Calculated properties

We ran HISS on a neutral V-on-In antisite (site 1 of 2) in ZnIn2VO6 (P1) (30-atom cell) (remark: doubtful) and found that its computed largest gap near E_F is 3.028 eV.
When a neutral Sn antisite on the Zn site (Sn_Zn) (6-fold site) in Zn4SnGeO8 (C2/m) (28-atom supercell) is calculated with TPSSh (remark: doubtful), the computed largest gap near E_F is 0.969 eV.
As measured, Ge0.8Si0.2 (alloy, Fd-3m) has a band gap of 0.86 eV (single crystal). When ordered Ge0.8Si0.2 (Cm) is calculated with HISS, the computed largest gap near E_F is 1.365 eV and the computed HOMO-LUMO energy gap ΔE_HL is 1.365 eV.
As measured, undoped AgGaP2Se6 (β, trigonal) has a band gap of 1.91 eV. We ran CAM-B3LYP on Cd substituting for Ga in AgGaP2Se6 (P-31c) (1 in 4) (remark: doubtful) and found that its computed largest gap near E_F is 2.925 eV and its computed HOMO-LUMO energy gap ΔE_HL is 2.925 eV.
Experiment gives Ag2CO3 (P21/m) an optical gap of 2.36 eV (from a Tauc plot for an indirect gap, at an unstated temperature, by diffuse reflectance, on a powder). We ran DFT-HSE06 on Ge substituting for C (site 3 of 3) in Ag2CO3 (P-6) (1 in 6) (remark: doubtful: it relaxed to a cell whose proportions differ from the given one's by over 8%) and found that its computed largest gap near E_F is 1.799 eV and its computed HOMO-LUMO energy gap ΔE_HL is 1.799 eV.
We ran r2SCAN+rVV10 on B4P2AsSb (Pmm2) and found that its computed largest gap near E_F is 0.776 eV and its computed HOMO-LUMO energy gap ΔE_HL is 0.776 eV.
We ran DD-r2SCANH on a neutral Cs monovacancy (V_Cs) in cesium manganese bromide (CsMnBr3) (P6_3/mmc) (30-atom supercell) (remark: not the ground state) and found that its computed largest gap near E_F is 4.419 eV, its total magnetization of the cell is 29 μB and its maximum local spin moment is 4.557 μB.
When Re2SSe2Te (P-1) is calculated with LC-ωPBE, the computed largest gap near E_F is 6.166 eV and the computed HOMO-LUMO energy gap ΔE_HL is 6.166 eV.
Experimentally, undoped Zn4B6O13 (I-43m) has a band gap of 5.8 eV. When Se substituting for O (4-fold site) in Zn4B6O13 (I-43m) (7.69% Se) is calculated with DFT-HSE06, the computed largest gap near E_F is 6.138 eV and the computed HOMO-LUMO energy gap ΔE_HL is 6.138 eV.
When a Hf-on-Y substitution (Hf_Y) (site 3 of 3) in Y5ScN6 (C2/m) (1 out of 15) is calculated with DFT-HSE06, the computed largest gap near E_F is 0.950 eV and the computed HOMO-LUMO energy gap ΔE_HL is 0.000 eV.
We ran DFT-HSE06 on a neutral vanadium antisite on the Ag site in KAg2FeV2O8 (P-3) (42-atom supercell) (remark: not the ground state; doubtful) and found that its computed largest gap near E_F is 1.423 eV.
When a neutral Al monovacancy (V_Al) (next to 4 Sb) in ordered AlAs0.2Sb0.8 (I-4) (40-atom supercell) is calculated with DFT-PBEsol (remark: doubtful: the moment doesn't fit the electron count, so bands are partly filled on this k-mesh), the computed largest gap near E_F is 0.896 eV and the computed HOMO-LUMO energy gap ΔE_HL is 0.000 eV.
We ran DFT-r2SCAN on Mg2Cu4Si2S2SbTe5 (P1) (closely spaced impurity pair) and found that its computed largest gap near E_F is 0.833 eV and its computed HOMO-LUMO energy gap ΔE_HL is 0.000 eV.
When a Cl-on-F substitution (Cl_F) (site 2 of 3) in SbAuF6 (P-1) (1 out of 24) is calculated with DFT-PBEsol (remark: doubtful), the computed largest gap near E_F is 1.609 eV and the computed HOMO-LUMO energy gap ΔE_HL is 1.609 eV.
We ran M06 on Mo2RuTe4 (P1) and found that its computed largest gap near E_F is 1.355 eV and its computed HOMO-LUMO energy gap ΔE_HL is 1.355 eV.
When zinc metasilicate (ZnSiO3) (Ibam) is calculated with DFT-HSE06, the computed largest gap near E_F is 5.375 eV and the computed HOMO-LUMO energy gap ΔE_HL is 5.375 eV.
When Au substituting for Mg in MgHfN2 (I41/amd) (1 in 8) is calculated with DFT-HSE06, the computed largest gap near E_F is 0.210 eV and the computed HOMO-LUMO energy gap ΔE_HL is 0.000 eV.
When Cu substituting for Ge in Y2GeO5 (C2/c) (1 in 4) is calculated with GW (G₀W₀@r2SCAN), the computed largest gap near E_F is 2.791 eV and the computed HOMO-LUMO energy gap ΔE_HL is 2.260 eV.
In experiments on Ba2BiNbO6 (double perovskite, R-3), the band gap is 2.8 eV (film, 300 K, UV-vis-NIR absorption). We ran r2SCAN+D3(BJ) on a neutral Nb antisite on the Bi site (Nb_Bi) in Ba2BiNbO6 (I4/m) (40-atom supercell) and found that its computed largest gap near E_F is 1.434 eV and its computed HOMO-LUMO energy gap ΔE_HL is 0.000 eV.
When a neutral Rh antisite on the Mg site (Rh_Mg) in MgZrRhAl (F-43m) (32-atom supercell) is calculated with SCAN+rVV10, the computed largest gap near E_F is 0.236 eV and the computed HOMO-LUMO energy gap ΔE_HL is 0.000 eV.
When P substituting for N (next to 4 Ge) in HfGe5N8 (R-3m) (1 in 16) is calculated with DD-r2SCANH, the computed largest gap near E_F is 1.510 eV and the computed HOMO-LUMO energy gap ΔE_HL is 1.510 eV.
We ran DFT-HSE06 on a H-on-O substitution (H_O) in Ba2SrSeO6 (Fm-3m) (1 out of 24) (remark: doubtful: a missing or small moment may come from starting with too little spin, or none) and found that its computed largest gap near E_F is 2.509 eV and its computed HOMO-LUMO energy gap ΔE_HL is 0.000 eV.
When rhombohedral barium bismuthate is calculated with DFT-HSE06, the computed largest gap near E_F is 0.764 eV and the computed HOMO-LUMO energy gap ΔE_HL is 0.764 eV.
We ran PBE0 on Si substituting for N (next to 1 Al and 3 Ga) in InGa5Al2N8 (P-4m2) (1 in 16) and found that its computed largest gap near E_F is 1.655 eV, its computed HOMO-LUMO energy gap ΔE_HL is 1.655 eV, its total magnetization of the cell is 1 μB and its maximum local spin moment is 0.230 μB.